Calculated properties

According to DFT-LDA, Ag₂ScGe [P4/mmm, no. 123] has an elastic constant C33 of 127.7 GPa, an elastic constant C44 of 38.87 GPa, a Poisson's ratio (Hill average) of 0.354, a longitudinal speed of sound in a polycrystal of 4.397 km/s, a transverse speed of sound in a polycrystal of 2.090 km/s and an elastic Debye temperature of 271.6 K.

According to r²SCAN, TiTaCo2Si2 [Amm2] (remark: without LO-TO splitting) has a highest zone-center phonon frequency of 440 cm⁻¹.

At the HSE level, LaCu₂Zn₂ [I4/mmm, no. 139] (biaxial ε∥ = +2%, (110) plane) shows a lowest optical phonon at the zone centre (negative if imaginary) of 92.98 cm⁻¹.

At the r²SCAN level, Pt₂CuAl₅ [Pm, no. 6] shows a volume of 14.6 Å³ per atom.

At the GGA-PBEsol level, Mn₃Sn [Pm3̄m, no. 221] (remark: not the ground state) shows a volume of 13.4 Å³ per atom. In the lab, Mn3Sn (P63/mmc) shows a volume of 15.77 Å³/atom (diffraction).

At the GGA-PBEsol level, wolframite-type NiMoO₄ (biaxial ε∥ = -3%, (001) plane) (remark: not the ground state; without LO-TO splitting) shows a highest zone-center phonon frequency of 796 cm⁻¹. When unstrained NiMoO4 (P2/c) is measured, the highest zone-centre phonon is 852 cm⁻¹ (polycrystal, 295 K, Raman spectroscopy).

According to CAM-B3LYP, NaAlNH [P6₃mc, no. 186] has a computed smallest direct gap of 8.017 eV, a shear modulus (Hill average) of 64.73 GPa, a Young's modulus (Hill average) of 157.1 GPa, an elastic constant C11 of 252.8 GPa, an elastic constant C12 of 74.79 GPa and an elastic constant C13 of 28.79 GPa.

According to GGA-PBEsol, NbMo2 [Fd-3m] has a volume of 16.7 Å³ per atom.

According to GGA-PBEsol, CaInP [P3m1, no. 156] has a bulk modulus of 45 GPa.

According to PBEsol+DMFT, Nb₄GePN₂ [P6̄m2, no. 187] has a largest lasting moment of a d shell in the paramagnet of 0.105 μB, a largest instantaneous moment of a d shell of 1.683 μB and a mass enhancement of the quasiparticles of 1.085.

According to r²SCAN, In2BiSbSe4 [P2/m] (-1.6% biaxial strain in the (001) plane) has a volume of 27.5 Å³ per atom.

At the SG4 level, Mg₆In₂N [Fm3̄m, no. 225] shows a formation energy of -0.26 eV per atom.

At the r²SCAN level, YPd₆Al [P4/mmm, no. 123] shows a resistivity from phonons at 300 K (in the basal plane) of 28.46 μΩ cm, a resistivity from phonons at 300 K (along c) of 19.86 μΩ cm, an electron-phonon coupling constant λ of 0.354 and an electrons' mean free path at 300 K of 9.035 nm.

According to PET-OMat-S (machine-learned potential), Ag3Al5 [P4mm] has a bulk modulus of 83 GPa.

At the r²SCAN level, ordered PdAl₀.₅Ga₀.₅ [P4/mmm, no. 123] shows a volume of 14.3 Å³ per atom.

According to GGA-PBEsol, PrNiB₂ [Amm2, no. 38] has a density of states within about 0.4 eV of the Fermi level of 1.806 states/eV per atom and a largest spin moment on one atom of 1.732 μB.